[GGA-PBEsol] FeIr2Co [#59]: cell volume per atom = 12.2 A^3/atom
[vdW-DF-cx] KHg2Cl5 [Immm] (remark: doubtful: it relaxed to a cell whose proportions differ from the given one's by over 8%): cell volume per atom = 24.9 A^3/atom
[r2SCAN+D3(BJ)] TaWV2S8 [#25], without spin polarization: cell volume per atom = 18.0 A^3/atom
[GGA-PBEsol] Ti4NbW3Cu4 [#38]: cell volume per atom = 14.5 A^3/atom
[GGA-PBEsol] Ni6Au2Sn4BiSb [#1]: cell volume per atom = 17.3 A^3/atom
[GGA-PBEsol] cubic CsPbCl3 [Pm-3m], +3% uniaxial strain along [110]: cell volume per atom = 35.8 A^3/atom [experiment: unstrained CsPbCl3 (Pm-3m): volume 35.22 Å³/atom (diffraction)]
[GFN1-xTB (tight binding)] Ge2Si5C [#156]: cell volume per atom = 19.8 A^3/atom
[r2SCAN+D3(BJ)] MnFeSe2 [#115], uniaxial strain ε = -1.5% along [001]: cell volume per atom = 18.2 A^3/atom
[r²SCAN] Ga6AsP5 [#21]: cell volume per atom = 20.6 A^3/atom
[GGA-PBEsol] Sr3Ga3Ge2TaO14 [P321], +2% biaxial strain in the (0001) plane: cell volume per atom = 13.8 A^3/atom
[SevenNet-l3i5 (machine-learned potential)] TaTi [P4/nmm]: cell volume per atom = 17.7 A^3/atom
[PET-OMat-S (machine-learned potential)] Fe6PtNi [P4/mmm], P4/mmm order with 33% unlike pairs (remark: doubtful: it relaxed to a cell whose proportions differ from the given one's by over 8%): cell volume per atom = 12.3 A^3/atom